Simulation summary

MACE-MPA-0 (machine-learned potential) gives SnGe3Se3Te (P4/mmm) (remark: without LO-TO splitting) a highest phonon wavenumber at q = 0 (without LO–TO splitting) of 154 cm-1.
PET-OMat-S (machine-learned potential) predicts that rhombohedral SbInNi2O6 (#146) (remark: not the ground state) has an average volume per atom of 11 A^3/atom.
DFT-PBE gives trigonal IrCo2 (#156) (-1% [1-100] uniaxial strain) an average volume per atom of 12 A^3/atom.
rev-vdW-DF2 gives rhombohedral Ga2SeTe2 (#166) a near-Fermi-level density of states (DOS, window half-width ≈ 0.2 eV) of 0.418 states/eV per atom.
revTPSS predicts that rhombohedral SrMgOS (#160) has a mh* (harmonic average over directions) of 0.627 m0.
SevenNet-l3i5 (machine-learned potential) gives trigonal Co4Rh3Al7 (#156) a shear modulus (VRH average) of 45.71 GPa, a polycrystalline Young's modulus (Hill) of 124.2 GPa, an elastic constant C11 of 190.8 GPa, an elastic constant C12 of 111.4 GPa, an elastic constant C13 of 118.8 GPa and an elastic constant C33 of 257.9 GPa.
DFT-PBE predicts that β-quartz SiO2 has an average volume per atom of 14 A^3/atom. Measurements on SiO2 (P6222) find a volume of 13.23 Å³/atom (diffraction).
LDA (VWN) gives a two-dimensional crystal of SnSe2 a computed direct gap Eg,dir of 0.975 eV.
DFT-PBEsol gives wurtzite GaSb (P63mc) (at 4 GPa) a computed direct gap Eg,dir of 0.194 eV. In the lab, GaSb (P63mc) shows a band gap of 0.84 eV (nanostructure, monochromated valence EELS onset).
DFT-PBE predicts that orthorhombic HfZrTi2N4 (#47) has a near-Fermi-level density of states (DOS, window half-width ≈ 0.2 eV) of 0.415 states/eV per atom.
PET-OMAD-S (machine-learned potential) gives orthorhombic Ta2SiGe (#25) a lowest zone-center optical phonon frequency (negative if imaginary) of 125.3 cm-1.
DFT-HSE06 gives cubic Ca2AuAs (#225) (+1.5% (110) biaxial strain) a computed direct gap Eg,dir of 0.348 eV.
DFT-PBE gives monoclinic MgCd2ZnO4 (#6) a conduction-band effective mass of 0.14 m0.
PBE+D3 gives cubic SbO2 (#225) (remark: doubtful: it includes the strain energy of another functional's geometry) an E_form of -1.0 eV/atom. As measured, Sb2O4 (phase not stated) has a formation enthalpy of -895.81 kJ/mol (298 K).
SevenNet-0 (machine-learned potential) predicts that D022 TiAl3 has an E_form of -0.4 eV/atom. Experiment gives TiAl3 (I4/mmm) a formation enthalpy of -146.4 kJ/mol (DO22, 298 K).
DFT-PBE gives a sheet of Pb3GeSSe2Te (+1.5% uniaxial strain along a shortest lattice vector, other dimensions held) a computed direct gap Eg,dir of 1.179 eV.